C6H8B2Se4 in P-1
functional: r2SCAN+D3(BJ)
cell volume per atom: 14 Å³ per atom

CeRu2P2 in I4/mmm
functional: OFR2
cell volume per atom: 16 Å³ per atom

Nb8Au in I4/mmm, +1% biaxial strain in the (001) plane
functional: GFN1-xTB (tight binding)
cell volume per atom: 18 Å³ per atom

W2MoS2Se2Te2 in P3m1, -3% biaxial strain in the (0001) plane
functional: SevenNet-0+D3(BJ) (machine-learned potential)
cell volume per atom: 20 Å³ per atom

HgZn4As3 in R-3m
functional: PET-OMAD-S (machine-learned potential)
cell volume per atom: 20 Å³ per atom

C52H32N6 in P-1, at 1 GPa
functional: SevenNet-0+D3(BJ) (machine-learned potential)
cell volume per atom: 9 Å³ per atom
experimental value: C52H32N6 (P-1) at ambient pressure: volume 10.63 Å³/atom (295 K, diffraction)

corundum-type V2O3 in R-3c
functional: GGA-PBEsol
remark: doubtful
cell volume per atom: 9 Å³ per atom
experimental value: volume 9.88 Å³/atom (diffraction)

Zr3PtNiAgAl3 in P-62c
functional: r²SCAN
cell volume per atom: 17 Å³ per atom

Hf3TiBi2As2 in P-3m1, P-3m1 order with 50% unlike pairs
functional: r²SCAN
cell volume per atom: 22 Å³ per atom

CdTa2Mo in P4/mmm
functional: PET-MAD-S 1.6 (machine-learned potential)
cell volume per atom: 18 Å³ per atom

NaNbS2 in P-6m2
functional: GGA-PBEsol
cell volume per atom: 18 Å³ per atom
experimental value: NaNbS2 (P63/mmc): volume 17.81 Å³/atom (diffraction)

Mo2In2C in P6_3/mmc, +1% biaxial strain in the (0001) plane
functional: BEEF-vdW
cell volume per atom: 17 Å³ per atom

CuAgAl2Te4 in P1, +3% biaxial strain in the (001) plane
functional: r²SCAN
cell volume per atom: 30 Å³ per atom

NbV4Rh in F-43m, +1.5% uniaxial strain along [001]
functional: LDA
cell volume per atom: 14 Å³ per atom

SrMgO4 in C2, +0.5% biaxial strain in the (100) plane
functional: r²SCAN
cell volume per atom: 12 Å³ per atom

InSbSSe2 in P3m1, +0.5% uniaxial strain along [11-20]
functional: PET-OMAD-S+D3(BJ) (machine-learned potential)
cell volume per atom: 24 Å³ per atom

AlCo in Pnma
functional: EAM (force field)
remark: doubtful: it relaxed to a cell whose proportions differ from the given one's by over 8%
cell volume per atom: 13 Å³ per atom

VCrPt6 in P4/mmm
functional: BEEF-vdW
cell volume per atom: 15 Å³ per atom

GaAlBAs2P in P1
functional: PET-OMat-S+D3(BJ) (machine-learned potential)
cell volume per atom: 19 Å³ per atom

Ca2SnGeO6 in I4/m
functional: MACE-MPA-0 (machine-learned potential)
cell volume per atom: 12 Å³ per atom

LuTe in P-6m2
functional: OFR2
cell volume per atom: 27 Å³ per atom
experimental value: LuTe (Fm-3m): volume 26.48 Å³/atom (diffraction)

C3I3N3 in R-3c, at 4.5 GPa
functional: HSE06+D3
cell volume per atom: 18 Å³ per atom

ordered Na0.75Li0.25Se in Amm2
functional: HSE
cell volume per atom: 30 Å³ per atom

NiSiP2 in R3m
functional: PET-OMat-S (machine-learned potential)
cell volume per atom: 17 Å³ per atom